NaAuGe (Imm2): theory against experiment

Volume. Experiment gives 20.09 Å³/atom (diffraction). Calculations give 20.12 Å³/atom with r²SCAN and 21.01 Å³/atom with GGA-PBE.